When a slab cut parallel to the (010) plane of Al2GaN3 (about 14 Å thick ({110} on the underlying cubic axes)) is calculated with HSE06@PBE, the ionization energy is 6.55 eV.
When Si substituting for Ga in AuGa in Pnma (25% Si) is calculated with WC (remark: doubtful: the k-mesh, or the interpolation on it, may be too coarse), the density of states within about 0.4 eV of the Fermi level is 0.266 states/eV per atom.
When Pb substituting for In in InAlN2 in I-42d (under +1.2% of biaxial strain in the (001) plane (on the ordered crystal's own axes), 1 in 8) is calculated with LDA (remark: doubtful: it includes the strain energy of another functional's geometry), the substitution energy is 2.12 eV.
We ran PBEsol on a (001)-oriented surface of Ta2MgO6 in P42/mnm (18.4 Å film) and found that its surface energy is 2.25 J/m2.
We ran PBEsol+D3(BJ) on a neutral Se vacancy (site 2 of 3) in Mg4TeSe3 in R3m (under -3% of biaxial strain in the (0001) plane (on the ordered crystal's own axes), 32-atom cell, from the pure elements) (remark: doubtful: it includes the strain energy of another functional's geometry) and found that its formation energy is 4.30 eV.
When Mn_Ti (site 3 of 3) in Al5Co4Ti3 in Pm (1 in 6) is calculated with PBEsol, the substitution energy is 1.12 eV.
When a sheet of PtS2 in P-3m1 (1 layer) is calculated with PET-OMat-S+D3(BJ) (machine-learned potential) (remark: without LO-TO splitting), the highest zone-center phonon frequency is 334 cm-1.
We ran PBEsol on a (110)-oriented surface of fluorite-type ScH2 in Fm-3m (8.4 Å film) and found that its surface energy is 1.44 J/m2.
When a sheet of 1T-SnSe2 in P-3m1 (2 layers) is calculated with PBE+D3(BJ), the ionization energy is 5.93 eV.
We ran PBEsol on a neutral H interstitial in IrO2 in P42/mnm (under +0.75% of biaxial strain in the (001) plane, 24-atom cell, O-rich) and found that its formation energy is 0.05 eV.
We ran PBEsol on Ag2BaGeSe4 in I222 and found that its formation energy is -0.70 eV/atom.
Experiment gives Cu2O (Pn-3m) a formation enthalpy of -168.6 kJ/mol (cuprite, 298 K). When cuprite (Cu2O) is calculated with PBE (remark: doubtful: it includes the strain energy of another functional's geometry), the formation energy is -0.37 eV/atom.
We ran PBE on neutral V_Re in ReSTe in I-4m2 (24-atom cell) and found that its mean outward shift of the defect site's first shell of neighbours is -0.105 Å and its largest shift of a host atom is 0.220 Å.
As measured, HgPSe3 (C2/c) has a = 6.545, b = 11.377, c = 13.61 Å (X-ray diffraction, on the paper's own axes) and a density of 6.05 g/cm³ (monoclinic, directly measured, not X-ray). We ran r²SCAN+D3(BJ) on HgPSe3 in C2/c and found that its lattice constant a is 6.573 Å, its lattice constant b is 11.45 Å, its lattice constant c is 13.69 Å, its density is 6.104 g/cm³, its mean distance to the nearest neighbour is 2.267 Å and its β of the conventional cell is 98.28 °.
When Bi_Zn in SnZnAs2 in P-4m2 (1 in 8) is calculated with PBEsol+D3 (remark: doubtful: it includes the strain energy of another functional's geometry), the substitution energy is 1.84 eV.
We ran PBE on zinc-blende BeS in F-43m and found that its highest zone-centre vibration of the computed cell is 649.4 cm⁻¹.